DFT results

| Crystal | Symmetry | Method | Remark | Net magnetic moment [μB/atom] | experiment |
|---|---|---|---|---|---|
| hexagonal Ra$_{3}$Sm$_{4}$O$_{9}$ | P$\bar{6}$ | r²SCAN | 4f moments left out | 0.00 | - |
| cubic KMnFeF$_{6}$ | F$\bar{4}$3m | PBE | - | 0.00 | - |
| tetragonal ThMnSb$_{2}$ | P4/nmm | r²SCAN | the magnetic order is undecided | 0.92 | - |
| cubic Gd$_{3}$Mg$_{4}$Ag$_{8}$ | Fm$\bar{3}$m | r²SCAN | - | 0.50 | - |
| tetragonal TlNd(CN)$_{4}$ | P4/nbm | r²SCAN | 4f moments left out | 0.00 | - |
| hexagonal ScHS | P6$_{3}$/mmc | PBE | - | 0.00 | - |
| monoclinic Cu$_{2}$O(SeO$_{3}$) | C2/m | r²SCAN+rVV10 | - | 0.00 | Cu2O(SeO3) (P213): saturation moment per atom = 0.1429 μB (single crystal, 2 K, SQUID magnetometry) |
| trigonal Ir$_{2}$Al$_{2}$Si | P$\bar{3}$m1 | r²SCAN | - | 0.00 | - |
| nantokite (CuCl) | - | r²SCAN+rVV10 | - | 0.00 | - |
| PbLa2S4 | I-42d | r²SCAN+rVV10 | - | 0.00 | - |
| Np3Pd2As2Te | R-3m | PBE | - | 1.62 | - |
| tetragonal K$_{3}$In$_{2}$Br$_{5}$ | I4/mmm | r²SCAN+rVV10 | - | 0.00 | - |
| tetragonal Rb$_{2}$ScCrF$_{6}$ | I4/mmm | r²SCAN+U | - | 0.00 | - |
| monoclinic Mg$_{3}$Br$_{4}$Cl$_{2}$ | C2/c | r²SCAN+rVV10 | - | 0.00 | - |
| monoclinic Cr$_{2}$ZrTe$_{4}$ | C2/m | PBE | - | 1.02 | - |
| monoclinic Li$_{3}$Pd$_{4}$In$_{4}$ | Pm | r²SCAN+rVV10 | - | 0.00 | - |
| tetragonal Co$_{7}$Ni | P4/nmm | r²SCAN | - | 1.70 | - |
| TaNi3 | P21/m | r²SCAN | - | 0.00 | - |
| La2MgSnO6 | P21/c | PBE | - | 0.00 | - |
| orthorhombic CsBi$_{2}$CuSe$_{4}$ | Cmc2$_{1}$ | PBE | - | 0.00 | - |
| NaCoF4 | Fdd2 | r²SCAN+U | - | 0.00 | - |
| hexagonal NaLi$_{2}$ | P6/mmm | PBE | - | 0.00 | - |
| vacancy-ordered double perovskite Cs2SnCl6 | Fm-3m | HSEsol | - | 0.00 | - |
| orthorhombic K$_{2}$AgP | Cmcm | HSE06 | - | 0.00 | - |